r²SCAN+rVV10 predicts that ScThS3 in Cmcm has a density of 5.81 g/cm³, an energy above competing phases of 20 meV/atom, a cohesive energy of 6.20 eV/atom and a states at Fermi level of 0.29 per eV per atom.
DFT (r2SCAN) gives BeGeP2 in Pna21 a density of 3.41 g/cm³, an energy above competing phases of 13 meV/atom and a cohesive energy of 3.94 eV/atom.
r²SCAN+U predicts that Sr2CaMn6O9 in Immm has a shear modulus of 54 GPa and a Young's modulus of 140 GPa.
isotropic Eliashberg theory in r²SCAN gives orthorhombic HoScRu2B4 in Pmn21 a superconducting temperature by isotropic Eliashberg theory in r2SCAN of 19.1 K.
r²SCAN+rVV10 predicts that monoclinic NiNb8PTe8 in C2/m has a volume of 24 Å³/atom.
DFT (r2SCAN) predicts that rhombohedral ZnGaAsS in R3m has a bulk modulus of 74 GPa.
DFT (r2SCAN) gives cubic MgHfNi4 in F-43m a net magnetic moment of 0.0 μB/atom.
r²SCAN+U predicts that rhombohedral LaCu2CmO4 in R-3m has a calculated band gap of 2.8 eV.
DFT (PBEsol) gives Tl2Bi in P-3m1 a density of 11.51 g/cm³, an energy above competing phases of 19 meV/atom and a states at Fermi level of 0.44 per eV per atom.
hybrid DFT (HSE06) predicts that Ba3Lu2In2O9 in R3 (temperature: 300) has a lattice thermal conductivity along c at 300 K by the Boltzmann equation in HSE06 of 1.66 W/(m K).
DFT (r2SCAN) predicts that a (100)-oriented surface of monoclinic Li2Ti4O9 in P21/m has a surface energy of 0.6 J/m2.
DFT (r2SCAN) gives alpha-SnSe in Pnma a calculated band gap of 1.0 eV. As measured, it has a band gap of 0.88 eV (polycrystal, 95% dense, UV-Vis-NIR reflectance).
DFT (r2SCAN) gives orthorhombic Zn2NF in Pna21 a shear modulus of 18 GPa and a Young's modulus of 47 GPa.
DFT (r2SCAN) predicts that cubic AcP in Fm-3m has a shear modulus of 44 GPa and a Young's modulus of 110 GPa.
DFT (PBEsol) predicts that rhombohedral MoB2 in R-3m has a volume of 9 Å³/atom. In experiments on MoB2 (P6/mmm), the volume is 8.27 Å³/atom (diffraction).
DFT (PBEsol) gives the (211) surface of LuGa3 in Pm-3m a work function of 3.9 eV.
DFT (PBEsol) gives tetragonal Ta3In5Pb2Bi5 in P4/nmm a shear modulus of 14 GPa and a Young's modulus of 38 GPa.
r²SCAN's bands fitted to HSE06's (with spin-orbit coupling) predicts that trigonal InGeTe3 in P-31m has a band gap of the bands used, in HSE06 with spin-orbit coupling of 0.78 eV.
DFT (r2SCAN) gives hexagonal SrCuSi in P63/mmc a volume of 23 Å³/atom.
DFT (r2SCAN) predicts that cubic WFe2Zn in Fm-3m has a largest atomic moment of 2.41 μB, a magnetisation of 0.00 T, a size of the spin polarisation at Fermi level of 0.00 % and a lead of parallel spins over the best other order of -315 meV per magnetic atom.
rev-vdW-DF2 predicts that rhombohedral Sn4Te3 in R-3m has a formation energy of -0.2 eV/atom.
r²SCAN+rVV10 gives monoclinic InGaTe2 in Pm a lattice thermal conductivity in its best direction at 300 K by the Boltzmann equation in r2SCAN of 9.59 W/(m K).
hybrid DFT (HSE06) predicts that cubic pyrochlore Bi2Ti2O7 has a calculated band gap of 3.9 eV. In the lab, it shows a band gap of 3.0 eV.
DFT (r2SCAN) gives tetragonal La4Al3 in I4/mmm a ratio of the second-greatest to the greatest of the three principal plasma energies of 0.99, a share of sunlight that a flat surface absorbs of 37 %, a transmittance of daylight through a film 10 nm thick of 18 %, a plasmonic quality −ε1/ε2 at 350 nm of 0.68, a reflectance at 350 nm of 58 % and a contrast of the reflectance between polarisations at 350 nm of 3 points.